formula  symmetry  system  method  mean atomic volume [Å3/atom]  expt.
hexagonal BN  -  -  r²SCAN+rVV10  8.8  volume = 9.04 Å³/atom (diffraction)
SrAgCu2  R-3m  -  GGA-PBEsol  21.1  -
LaTi2PdIr  I4mm  -  LDA  19.4  -
KIn2  Imma  -  r²SCAN  31.9  -
Sr3SnS4  Pmm2  at 6 GPa  r²SCAN  24.6  -
cubic Na3Sb  Fm-3m  -1% [001] uniaxial strain  vdW-DF-cx  26.8  unstrained Na3Sb (P63/mmc): volume = 29.48 Å³/atom (diffraction)
Ge2PtSe2S4  Cm  -  rVV10  21.3  -
BaAuSiGe2  I4mm  -  LDA  20.8  -
La3Y3Au4Zn2  I4/mmm  -  r²SCAN+SOC  24.8  -
wurtzite ZnTe  -  -  r²SCAN+rVV10  28.1  volume = 27.59 Å³/atom (diffraction)
wolframite-type GaTaO4  P2/c  under biaxial strain of +1.2% in the (001) plane  HSE  10.7  -
Li4HgN2  R-3m  -  PBEsol+U  10.9  -
MnCo2  Fd-3m  -  MS0  12.0  -
SnGe3  R-3m  +3% [11-20] uniaxial strain  GFN1-xTB (tight binding)  26.6  -
rhombohedral Al4C3  R-3m  -3% biaxial strain in the (10-10) plane  r²SCAN  10.9  unstrained Al4C3 (R-3m): volume = 11.42 Å³/atom (diffraction)
orthorhombic OsB2  -  -  HSE  9.0  volume = 9.14 Å³/atom (diffraction)